First-principles data

compound, symmetry, case, functional, result, experiment
Li1 Nb1 S3, "R-3, #148", -, DFT-PBEsol, lattice constant a 6.144 Å; lattice constant c 17.33 Å; density 3.446 g/cm³; mean distance to the nearest neighbour 2.368 Å; shortest distance from S to its first shell of neighbours 2.332 Å; longest distance from S to its first shell of neighbours 2.592 Å, -
ordered CdSe₀.₅Te₀.₅, "R-3m, #166", under biaxial strain of -1.2% in the (0001) plane, DFT-PBEsol, lattice constant a 4.041 Å; lattice constant c 20.70 Å; density 7.341 g/cm³; mean distance to the nearest neighbour 2.866 Å; shortest distance from Te to its first shell of neighbours 2.977 Å; longest distance from Te to its first shell of neighbours 2.977 Å, -
BaNi2Al9, P6/mmm, -, DFT-PBE, lattice constant a 7.944 Å; lattice constant c 3.974 Å, "a = 7.93, c = 3.96 Å (single crystal, X-ray diffraction)"
ordered W₀.₇₅Mo₀.₂₅O₃, "Pmm2, #25", under biaxial strain of -0.75% in the (100) plane, DFT-PBEsol, lattice constant a 5.354 Å; lattice constant b 10.56 Å; lattice constant c 3.907 Å; density 6.307 g/cm³; mean distance to the nearest neighbour 1.826 Å; shortest distance from O to its first shell of neighbours 1.720 Å, -
brownmillerite-type Sr₂In₂O₅, -, [001] axis strained uniaxially by -2%, DFT-PBE, lattice constant a 16.08 Å; lattice constant b 6.160 Å; lattice constant c 5.791 Å; density 5.615 g/cm³; mean distance to the nearest neighbour 2.180 Å; shortest distance from O to its first shell of neighbours 2.046 Å, "Sr2In2O5 (Ima2): a = 15.84, b = 6.049, c = 5.81 Å (diffraction, on the paper's own axes)"
Ag2 Au2 Pd1 Sb1, "P-4m2, #115", -, DFT (LDA), lattice constant a 4.117 Å; lattice constant c 7.057 Å; density 11.63 g/cm³; mean distance to the nearest neighbour 2.700 Å; shortest distance from Pd to its first shell of neighbours 2.678 Å; longest distance from Pd to its first shell of neighbours 2.911 Å, -
Cu1 Ga1 I4, "P2/m, #10", P = 1.5 GPa, r2SCAN+D3(BJ), lattice constant a 6.484 Å; lattice constant b 3.966 Å; lattice constant c 6.822 Å; density 6.066 g/cm³; mean distance to the nearest neighbour 2.768 Å; shortest distance from Cu to its first shell of neighbours 2.791 Å, -
Ag1 Li1 P2 S6, "C2, #5", under biaxial strain of -1% in the (010) plane, DFT-PBEsol, lattice constant a 10.97 Å; lattice constant b 6.898 Å; lattice constant c 6.540 Å; density 3.063 g/cm³; mean distance to the nearest neighbour 2.145 Å; shortest distance from Ag to its first shell of neighbours 2.584 Å, -
In1 S1, "R3m, #160", P = 1.5 GPa, PBE+D3(BJ), lattice constant a 3.834 Å; lattice constant c 23.44 Å; density 4.904 g/cm³; mean distance to the nearest neighbour 2.514 Å; mean distance from the S site to its 3 nearest neighbours 2.514 Å, In1 S1 (Pnnm) at ambient pressure: density 5.18 g/cm³
Co1 Mn1 Pr1, "Ima2, #46", -, DFT-PBE, lattice constant a 5.340 Å; lattice constant b 7.347 Å; lattice constant c 4.862 Å; density 8.872 g/cm³; mean distance to the nearest neighbour 2.634 Å; shortest distance from Mn to its first shell of neighbours 2.431 Å, -
Mn2 Nb1 O6 Y1, "P2₁/c, #14", -, PBE+U, lattice constant a 5.485 Å; lattice constant b 5.645 Å; lattice constant c 9.730 Å; β of the conventional cell 124.0 °, -
ordered Sc₀.₅In₀.₅N, "R-3m, #166", under biaxial strain of -1% in the (0001) plane, DFT-PBEsol, lattice constant a 3.201 Å; lattice constant c 31.55 Å; density 6.681 g/cm³; mean distance to the nearest neighbour 2.255 Å; shortest distance from N to its first shell of neighbours 2.222 Å; longest distance from N to its first shell of neighbours 2.301 Å, -
FeCoPtNi, Pmmm, +2% uniaxial strain along [010], DFT-PBEsol, lattice constant a 3.553 Å; lattice constant b 3.679 Å; lattice constant c 3.664 Å; density 12.78 g/cm³; mean distance to the nearest neighbour 2.552 Å; shortest distance from Co to its first shell of neighbours 2.552 Å, -
O7 Rb1 S2 V1, "P1, #1", -, PBE+U, lattice constant a 5.254 Å; lattice constant b 5.256 Å; lattice constant c 14.78 Å, -
Re1 Te4 W1, "P-6m2, #187", P = 1.5 GPa, r2SCAN+rVV10, lattice constant a 3.591 Å; lattice constant c 13.53 Å; density 9.679 g/cm³; mean distance to the nearest neighbour 2.701 Å; shortest distance from Te to its first shell of neighbours 2.671 Å; longest distance from Te to its first shell of neighbours 2.730 Å, -
ordered CsAg₂Cl₂I₀.₅Br₀.₅, "Pm, #6", [001] axis strained uniaxially by -1.6%, DFT-PBEsol, lattice constant a 7.784 Å; lattice constant b 5.761 Å; lattice constant c 8.676 Å; density 4.699 g/cm³; mean distance to the nearest neighbour 2.741 Å; shortest distance from Ag to its first shell of neighbours 2.551 Å, -